Q: What does DFT (PBEsol) give for ordered Sn₀.₅Ge₀.₅O₂ in Pnc2, No. 30 (-1.5% (001) biaxial strain) (remark: doubtful)?
A: The hole mass (harmonic mean over directions) is 2.416 m_e.

Q: What does DFT-LDA give for ordered Hf₀.₂₅Zr₀.₅Ti₀.₂₅Si₂ in Cm, No. 8 (remark: doubtful: it includes the strain energy of another functional's geometry)?
A: The formation energy is -0.70 eV per atom.

Task: estimate the HSE06@PBE result for BiLi₂NbO₆ in R3, No. 146 (+0.5% axial strain in the [0001] direction).
Answer: calculated smallest direct gap 3.242 eV

Q: What does DFT (PBEsol) give for P₂Pb₂S₇ in C2, No. 5 (-1% axial strain in the [001] direction)?
A: The volume is 23.9 Å³ per atom.

Task: estimate the DFT (PBE) result for Ge₂MoRuSi₂ in Amm2, No. 38.
Answer: volume 14.4 Å³ per atom

Task: estimate the DFT (PBE) result for cubic perovskite lead hafnium oxide.
Answer: density 10.06 g/cm³ and lattice constant a 4.153 Å

Q: What does MACE-MPA-0 (machine-learned potential) give for Ga5AlN3Sb3 in Pm?
A: The bulk modulus is 23 GPa.

Task: estimate the DFT (PBEsol) result for BiCe₂O₂ in I4/mmm, No. 139 (-1.5% (100) biaxial strain).
Answer: volume 19.8 Å³ per atom
Experiment gives unstrained BiCe2O2 (I4/mmm) a volume of 22.35 Å³/atom (diffraction).

Task: estimate the DFT (PBEsol) result for ordered Ge₀.₇₅Si₀.₂₅O₂ in R3̄, No. 148 (+2.4% (0001) biaxial strain).
Answer: hole mass (harmonic mean over directions) 0.580 m_e, energy relative to the unstrained cell 16.80 meV/atom and mean in-plane stress, positive in tension 12.95 GPa

Task: estimate the DFT (PBE) result for WS2 in P63/mmc (+4.5% biaxial strain in the (0001) plane, other dimensions held).
Answer: calculated band gap 0.45 eV
Measurements on unstrained WS2 (P63/mmc) find a band gap of 1.4 eV (indirect, bulk).

Q: What does DFT (PBEsol) give for α-quartz germanium(IV) oxide (-0.75% axial strain in the [11̄00] direction) (remark: without LO-TO splitting)?
A: The highest zone-center phonon is 902 cm⁻¹.
When unstrained GeO2 (P3121) is measured, the highest zone-centre phonon is 960 cm⁻¹ (Raman).

Task: estimate the DFT-LDA result for ordered Zr₀.₅Hf₀.₂₅Ti₀.₂₅O₂ in P1, No. 1 (+0.5% (100) biaxial strain).
Answer: lattice constant a 4.983 Å, lattice constant b 5.113 Å, lattice constant c 5.208 Å, density 6.811 g/cm³, mean distance to the nearest neighbour 2.006 Å and shortest distance from Zr to its first shell of neighbours 2.036 Å

Task: estimate the GFN1-xTB (tight binding) result for ordered PbS₀.₂Te₀.₈ in I4/mmm, No. 139 (pressurized to 4.5 GPa).
Answer: volume 27.4 Å³ per atom

Q: What does rev-vdW-DF2 give for zinc tin nitride (ZnSnN₂) in Pm, No. 6?
A: The calculated band gap is 0.00 eV.

Task: estimate the DFT (PBE) result for HfZrNbN3 in P3m1 (+1.5% biaxial strain in the (0001) plane).
Answer: strain normal to the (0001) plane -1.341 %

Task: estimate the GFN1-xTB (tight binding) result for cobalt disilicide (CoSi₂) in I4/mmm, No. 139.
Answer: shear modulus (Hill average) 38.42 GPa, Young's modulus (Hill average) 106.1 GPa and energy relative to the fluorite structure 304.3 meV/atom
In the lab, CoSi2 (Fm-3m) shows a Young's modulus of 160 GPa.

Q: What does DFT (PBEsol) give for CaCl₅Cr in C2/c, No. 15 (opposite spins on successive (001) layers)?
A: The calculated smallest direct gap is 0.971 eV.

Task: estimate the DFT (PBE) result for ZrGeO4 in I-4m2 (remark: doubtful).
Answer: hole mass (harmonic mean over directions) 5.491 m_e

Task: estimate the DFT (PBEsol) result for HfGeO4 in P-421m (remark: doubtful).
Answer: calculated smallest direct gap 2.512 eV

Task: estimate the MACE-MPA-0 (machine-learned potential) result for ordered Sn₀.₅Ge₁.₅SiN₄ in Pm, No. 6 (applied [001]–[010] shear of +1.5%).
Answer: energy relative to the unstrained cell 0.464 meV/atom and shear stress 0.784 GPa

Task: estimate the MACE-MPA-0 (machine-learned potential) result for Sn2GeSiO8 in Cmm2 (+3% biaxial strain in the (010) plane, other dimensions held).
Answer: lowest optical phonon at the zone centre (negative if imaginary) 84.00 cm⁻¹

Q: What does WC give for Ge₂N₄Sn in P2₁/m, No. 11 (-1.5% equibiaxial strain in (100), other strain components zero)?
A: The calculated smallest direct gap is 1.399 eV.

Task: estimate the PBE+D3(BJ) result for SbSeI in Pnma (-2.4% biaxial strain in the (100) plane).
Answer: longest distance from Sb to its first shell of neighbours 3.132 Å and strain normal to the (100) plane 1.668 %

Q: What does DFT-LDA give for ordered Ga₂Se₁.₅Te₁.₅ in P2/m, No. 10?
A: The volume is 23.8 Å³ per atom.

Q: What does CHGNet 0.3.0 (machine-learned potential) give for LaO₆V₂Y in P4/mmm, No. 123 (remark: not the ground state)?
A: The volume is 12.1 Å³ per atom.

Q: What does DFT (PBEsol) give for zinc-blende cadmium(II) telluride (pressurized to 4 GPa)?
A: The volume is 31.6 Å³ per atom.
When CdTe (F-43m) at ambient pressure is measured, the volume is 34.01 Å³/atom (diffraction).

Task: estimate the DFT (PBE) result for cubic barium metastannate in Pm3̄m, No. 221 (relaxed from orthorhombic Amm2) (remark: doubtful: it includes the strain energy of another functional's geometry).
Answer: energy relative to the Pm-3m structure -0.02 meV/atom

Q: What does DFT-LDA give for C₃TaTiW in P3m1, No. 156 (-0.5% (0001) biaxial strain)?
A: The calculated band gap is 0.00 eV.

Task: estimate the rigid-ion Morse (force field) result for MnZnO2 in Cm (remark: doubtful).
Answer: elastic Debye temperature 326.5 K

Q: What does GFN1-xTB (tight binding) give for wurtzite boron monophosphide in P6₃mc, No. 186 (-1% (0001) biaxial strain)?
A: The energy relative to the unstrained cell is 3.284 meV/atom and the mean in-plane stress, positive in tension is -4.478 GPa.

Q: What does PET-OMat-S (machine-learned potential) give for AsBrZn₂ in P3m1, No. 156 (remark: without LO-TO splitting)?
A: The highest zone-center phonon is 255 cm⁻¹.

Task: estimate the r2SCAN meta-GGA result for platinum monosilicide (PtSi) in Fm3̄m, No. 225 (pressurized to 12 GPa).
Answer: volume 14.9 Å³ per atom
Experimentally, PtSi (Pnma) at ambient pressure has a volume of 14.95 Å³/atom (diffraction).